First-principles data

Within SCAN+rVV10, CdAsP in C2 (at 1.5 GPa) is found to have a calculated band gap of 0.0 eV.
monoclinic CaVO2 in C2/m was studied in PBEsol (remark: doubtful), where its calculated band gap equals 0.2 eV.
Within rVV10, CS14 in R-3m (at 2 GPa) is found to have a calculated band gap of 2.0 eV.
hexagonal Ni3In2Bi in P-6m2 was studied in PBEsol, where its calculated band gap equals 0.0 eV.
Within PBEsol, orthorhombic KO2Cl in Cmcm is found to have a calculated band gap of 2.1 eV.
Within PBEsol+DMFT, hexagonal CrV2WN4 in P-6m2 is found to have a calculated band gap of 0.0 eV.
Ba2MnNiAs2N in P1 (spins 120° spiral) was studied in optB86b-vdW, where its calculated band gap equals 0.0 eV.
Within r2SCANh, rhombohedral LiSbO3 in R-3c is found to have a calculated band gap of 3.7 eV.
Within HSE06+D3(BJ), γ-Li3PO4 is found to have a calculated band gap of 7.9 eV. In the lab, it shows an optical gap of 8.37 eV (single crystal, 78 K, optical absorption edge at K = 100 cm-1).
tetragonal Cs2AgCuBr6 in I4/mmm ((001) plane strained biaxially by +1%) was studied in MN12-SX, where its calculated band gap equals 0.5 eV.
tetragonal NbWPt6 in P4/mmm was studied in PBEsol, where its calculated band gap equals 0.0 eV.
rhombohedral Li6UO6 in R-3m (+2% [1-100] uniaxial strain) was studied in BEEF-vdW, where its calculated band gap equals 2.0 eV.
Within HSE06, monoclinic TiGeO4 in C2/m is found to have a calculated band gap of 4.4 eV.
Within HSE06, monoclinic Ti4CoSe8 in C2/m (lattice fixed to that of Ti4CoS8) is found to have a calculated band gap of 0.0 eV.
Within PBE0, tetragonal SiSn in I-4 is found to have a calculated band gap of 1.6 eV.
AsOFCl2 in P21/c (on the lattice of POFCl2) was studied in vdW-DF-C09, where its calculated band gap equals 3.2 eV.
Within HSE06+D3(BJ), monoclinic C7H4F2Se in P2_1/m is found to have a calculated band gap of 2.1 eV.
Ag6AsPO8 in R3 (-4.5% biaxial strain in the (10-10) plane) was studied in GW (G0W0 from PBE) (remark: doubtful: the cells may differ in a second way, such as a distortion that only some of them made, so their differences needn't come from the stated change), where its calculated band gap equals 1.2 eV.
rhombohedral NiCo2HfO6 in R3 ((0001) plane strained biaxially by +2.4%) was studied in HISS, where its calculated band gap equals 3.6 eV.
Within HSE06, orthorhombic NbW5Mo in Fmm2 ((010) plane strained biaxially by +2%, remaining dimensions unchanged) is found to have a calculated band gap of 0.0 eV.
SnGe4Se3Te2 in I4mm was studied in HSEsol, where its calculated band gap equals 0.6 eV.
Cs4CuAuAs2 in C2/m (on the lattice of Cs4CuAgAs2) was studied in r2SCAN, where its calculated band gap equals 1.1 eV.
tetragonal CoAg6Al in P4/mmm was studied in PBEsol, where its calculated band gap equals 0.0 eV.
Within OFR2, hexagonal Sc5Ni in P6_3/mmc is found to have a calculated band gap of 0.0 eV.